How well do first-principles methods describe RbNbB2O6 (Pc)?

Volume: calculated: r2SCAN 13.89 Å³/atom | experiment: 13.71 Å³/atom (diffraction)